Compound; Symmetry; System; Theory; Remark; Calculated band gap E_g [eV]; expt.
BaRu2BGe2; P4/mmm; -; hybrid DFT (HSE06); -; 0.00; -
Na2TaBiO6; R3, rhombohedral; -; GLLB-SC; -; 3.06; -
Cu5In; C2/m, monoclinic; +1.5% biaxial strain parallel to (001); DFT (r2SCAN); -; 0.00; -
TiMo5IrAg; Pmm2; -; hybrid DFT (HSE06); -; 0.00; -
Cs4Ca2Te3S; Cm, monoclinic; strained +3% in shear between [001] and [010]; DFT (LDA); -; 2.15; -
HfPt2S4Se2; P-3m1, trigonal; -; HSE12s; -; 1.20; -
SrCa2Ag; P4mm, tetragonal; -; DFT (PBEsol); -; 0.00; -
ordered AlAs0.5Sb0.5; P3m1, trigonal; -; GW (G0W0 from PBE); -; 1.09; -
BeCdO2; I-42d, tetragonal; -1% [100] uniaxial strain; DFT (r2SCAN); -; 1.89; -
arsenic trisulfide (As2S3); Pmn2_1, orthorhombic; -; optB86b-vdW; -; 1.84; As2S3 (amorphous): optical gap = 2.4 eV (Tauc gap, bulk glass, approximate)
NaGaGeSeS3; P1, triclinic; -; hybrid DFT (HSE06); -; 3.64; -
ordered AlP0.4Sb0.6; I-4m2, tetragonal; -; HISS; -; 1.62; -
CdTi2Mo; P4/mmm, tetragonal; -; hybrid DFT (HSE06); -; 0.00; -
antimony trifluoride (SbF3); Ama2, orthorhombic; P = 1 GPa; HSE06+D3; -; 5.63; SbF3 (Ama2) at ambient pressure: optical gap = 4.3 eV (UV-vis-NIR absorption edge)
Ga5N3As2; R3m, rhombohedral; -2% biaxial strain parallel to (10-10); hybrid DFT (HSE06); -; 0.00; -
Ta3Pd; Pm-3n, cubic; -; HISS+SOC; -; 0.00; -
ordered Ge0.5Si0.5C; P-6m2, hexagonal; -; HSE06+D3(BJ); -; 2.29; -
ZnAlAsO; Pca2_1, orthorhombic; -; PBEsol0; -; 2.14; -
CsPbBr3; R-3c; +3% biaxial strain in the (0001) plane; ωB97X; -; 6.63; -
aluminum phosphide (AlP); P4_2/mnm, tetragonal; +3% biaxial strain parallel to (100); DFT (PBEsol); -; 1.22; unstrained AlP (zincblende, F-43m): band gap = 2.42 eV (300 K, indirect)
Pb2Fe2OS2F2; I4/mmm; -2% biaxial strain in the (001) plane; PBEsol+DMFT; -; 1.40; -
Ba3Al4O9; R-3m, rhombohedral; -; PBE0-1/3; -; 7.22; -
ordered Li3Sb0.75As0.25; Pm-3m, cubic; -; M08-SO; -; 3.55; -
Na2LiAg3C6; R32, rhombohedral; +0.75% [11-20] uniaxial strain; DD-RSH-CAM; -; 4.38; -
BeMgSn2As4; I-4; -; DFT (LDA); -; 0.40; -
ordered AlSe0.5S0.5; R3m, rhombohedral; in the unit cell of In2SeS; DFT (PBEsol); doubtful: the gap is so narrow that the bands may be crossed or inverted; 0.02; -
RhCu5; P2/m, monoclinic; -; HISS; -; 0.00; -
NaRb2TlF6; R-3, rhombohedral; -; hybrid DFT (HSE06); -; 5.67; -
Mg2TaN3; Cmc2_1, orthorhombic; -; DD-r2SCANH; -; 4.84; -
BaSrTa2O6; P4/mmm, tetragonal; -; hybrid DFT (HSE06); -; 0.00; -
AgAuAl2O4; P-6m2, hexagonal; +1% [0001] uniaxial strain; hybrid DFT (HSE06); -; 1.48; -
scheelite-type hafnium silicate; -; -; HISS; -; 7.70; HfSiO4 (amorphous): band gap = 6.0 eV